Compound & Space group & Case & measured & Functional & Volume per atom [Å³ per atom] \\
\hline
HfSi$_{2}$ & P6/mmm & - & HfSi2 (Cmcm): volume 16.23 Å³/atom (diffraction) & PBEsol & 16.0 \\
Ni9Al2Ge & P4/mmm & +1.5% biaxial strain in the (100) plane & - & SevenNet-l3i5 (machine-learned potential) & 11.4 \\
ordered In$_{0.5}$Al$_{0.5}$P & P$\bar{4}$m2 & (001) biaxial strain, ε = +0.8% & - & GFN1-xTB (tight binding) & 23.9 \\
Ga5N2As3 & Imm2 & at 3 GPa & - & PBEsol & 16.9 \\
CaBe2Ge2-type SrPt$_{2}$As$_{2}$ & - & (100) biaxial strain, ε = -2.4% & - & PET-OMat-S (machine-learned potential) & 20.1 \\
RuHfSr2O6 & I4/m, No. 87 & - & - & PBEsol & 12.7 \\
Pb$_{3}$Hf$_{3}$N$_{8}$ & Imm2 & - & - & r2SCAN & 14.4 \\
R8 Sn & - & - & Sn (I41/amd): volume 27.05 Å³/atom (diffraction) & r2SCAN & 31.5 \\
InGaS3 & C2/m & - & - & PBEsol & 21.0 \\
Hf3Ti3C4 & P3m1 & - & - & PBEsol & 13.5 \\
MoP & Fm$\bar{3}$m & - & MoP (P-6m2): volume 14.35 Å³/atom (diffraction) & PBEsol & 14.8 \\
ordered Mg$_{0.5}$Zn$_{0.5}$Se & R$\bar{3}$m & - & - & PET-OMat-S (machine-learned potential) & 20.2 \\